W2PtNi [Pmmm], +1% biaxial strain in the (001) plane
functional: PBEsol
volume per atom: 14.3 Å^3/atom

SnReSe2Te2 [Pm]
functional: r²SCAN+rVV10
volume per atom: 25.8 Å^3/atom

CsCrP2Se7 [C2], -0.5% uniaxial strain along [100]
functional: PBE
volume per atom: 31.8 Å^3/atom

KYTi2O6 [P4/mmm], at 1.5 GPa
functional: MACE-MPA-0 (machine-learned potential)
volume per atom: 11.7 Å^3/atom

AuIn [P4/mmm]
functional: PET-OMat-S (machine-learned potential)
volume per atom: 21.4 Å^3/atom

Ti2AlC MAX phase [P63/mmc]
functional: BLYP
volume per atom: 14.5 Å^3/atom

Ti2GaS4 [Fd-3m], at 9 GPa
functional: GFN1-xTB (tight binding)
volume per atom: 16.1 Å^3/atom

HfNiPb5 [P4/mmm]
functional: PBE
volume per atom: 26.1 Å^3/atom

rutile tungsten dioxide, -1.2% biaxial strain in the (001) plane
functional: PET-OMAD-S (machine-learned potential)
volume per atom: 10.8 Å^3/atom
experiment: unstrained WO2 (P21/c): volume = 11.09 Å³/atom (diffraction)

HfZr3O8 [I-42m]
functional: PBE
volume per atom: 11.4 Å^3/atom

AgLiTa2O6 [Cmmm], at 12 GPa
functional: PET-OMat-S+D3(BJ) (machine-learned potential)
volume per atom: 11.1 Å^3/atom

Ta2WRu9 [P4/mmm], +1% biaxial strain in the (001) plane
functional: PBEsol
volume per atom: 14.3 Å^3/atom

Mo4S5Se3 [Pm]
functional: PBE+D3(BJ)
volume per atom: 18.3 Å^3/atom

LaLuO3 (lanthanum lutetium oxide) [C2/m], -0.75% uniaxial strain along [010]
functional: MACE-MPA-0 (machine-learned potential)
volume per atom: 14.8 Å^3/atom

CsZnBr3 [P63/mmc]
functional: PBEsol
volume per atom: 30.8 Å^3/atom

CuSiO3 (copper metasilicate) [Pmn21], at 0.5 GPa
functional: PBE+D3(BJ)
volume per atom: 12.0 Å^3/atom
experiment: CuSiO3 (R-3) at ambient pressure: volume = 15.50 Å³/atom (diffraction)